According to MACE-MPA-0 (machine-learned potential), Pb2SeS [P4/mmm] has a Voigt–Reuss–Hill shear modulus of 22.85 GPa, a VRH Young's modulus of 58.90 GPa, an energy of mixing ΔE_mix (reference states: PbS and PbSe, both in space group Fm-3m) of 7.361 meV/atom, a Hill-averaged Poisson ratio of 0.289, a longitudinal acoustic velocity (polycrystalline average) of 3.190 km/s and an aggregate shear-wave velocity V_S of 1.738 km/s.

At the PBE level, the (11-20) surface of Ga2SiTe [P3m1] (8.3 Å film) shows an electron affinity (EA) of 4.0 eV.

At the PBE level, a lead atom occupying a scandium lattice site in Lu1 O3 Sc1 [P3m1] (1 of 6 replaced) (remark: doubtful) shows a total spin moment m_s of the cell of 0.122 μB and a largest on-site spin moment of 0.032 μB.

At the optB88-vdW level, a (10-10) slab of N1 Ta1 [P-62m] (6.0 Å slab) shows a calculated band gap of 0.0 eV. Experimentally, bulk N1 Ta1 (ε, hexagonal, P-62m) has a band gap of 0 eV (a metal, no gap).

At the MACE-MPA-0+D3(BJ) (machine-learned potential) level, a neutral magnesium-on-zinc antisite defect in ordered Mg0.5Zn0.5O [R-3m] (supercell size: 32 atoms, reference: pure elements) shows a formation energy E_f of -3.0 eV.

At the r2SCAN level, a (110) thin film of Cu1 Hf2 Pt1 (about 9 Å thick, with gold in place of the outermost copper) shows a workfunction of 4.1 eV.

According to PET-MAD-S 1.6 (machine-learned potential), ordered Sc0.5Al0.5N [I41/amd] has a formation energy from the elements of -1.7 eV per atom.

According to PBE, the (11-20) surface of FePd [R-3m] (8.0 Å film) has a magnetization M of 1.6 μB/atom.

According to r2SCAN, a (100) slab of Al1 Sb1 [I-4m2] (10.9 Å slab) has a DOS within ~0.2 eV of E_F of 0.406 states/eV per atom.

At the PBE level, a lithium atom occupying a copper lattice site in Cu1 O2 Sn1 [P4/nmm] (x_Li = 25%) shows a DOS within ~0.4 eV of E_F of 0.308 states/eV per atom.

According to PBEsol, a (111) slab of cuprite-type Ag2O (5.4 Å slab) has an electron affinity (EA) of 4.7 eV.

At the revTPSS level, a (0001) slab of alpha-quartz GeO2 [P3121] (9.5 Å slab) shows an ionisation energy of 8.3 eV.

According to PBEsol, a neutral interstitial lithium atom in α-quartz SiO2 [P3221] (27-atom supercell) has a largest displacement of a host atom of 0.174 Å.

According to PBE, Se2 Sn1 [Fd-3m] has a longitudinal acoustic velocity (polycrystalline average) of 3.205 km/s, an aggregate shear-wave velocity V_S of 1.870 km/s and a Debye temperature from elastic constants of 202.9 K. When Se2 Sn1 (1T, CdI2-type, P-3m1) is measured, the Debye temperature is 180 K (powder, calorimetric, low-temperature heat capacity).

According to PBE, a (100) slab of Pb1 Pd1 Sr4 [Pmn21] (10.7 Å slab) has a DOS within ~0.2 eV of E_F of 0.663 states/eV per atom.

At the r²SCAN+D3(BJ)-ATM level, a (11-20) slab of Al6 Lu1 Th1 [P-6m2] (9.4 Å slab) shows a workfunction of 3.8 eV.

At the r2SCAN level, Ge2 Ni1 Ti1 [Pmn21] shows a DOS within ~0.2 eV of E_F of 0.434 states/eV per atom.

At the PBEsol level, Ge1 Si3 Sn2 [Cm] shows a formation energy from the elements of 0.1 eV per atom.

According to PBE, an yttrium atom occupying a calcium lattice site (site 1 of 2) in Ca2 Mo1 O8 W1 [C2] (1 of 4 replaced) has a substitution energy E_sub of -0.1 eV.

According to PBEsol, ordered In0.5Al0.5N [Cm] has a m_e* of 0.16 m0.

According to PBEsol, a titanium atom occupying a magnesium lattice site in C15 MgZn2 [Fd-3m] (1 of 8 replaced) has a substitution energy E_sub of -0.2 eV.

According to r2SCAN, ordered Ta0.75Nb0.25 [Fm-3m] (remark: doubtful: it includes the strain energy of another functional's geometry) has a ΔH_mix from the Im-3m end members Ta and Nb of 2.009 meV/atom.

According to r2SCAN, a neutral In-on-Ga antisite in InGaS2 [Pmn21] (32-atom cell, from the pure elements) (remark: doubtful: it includes the strain energy of another functional's geometry) has a formation energy E_f of 0.1 eV.

At the rev-vdW-DF2 level, a two-dimensional (2D) nanosheet of Ge1 Se6 Sn2 [P-31m] (1L) shows an electron affinity (EA) of 5.6 eV.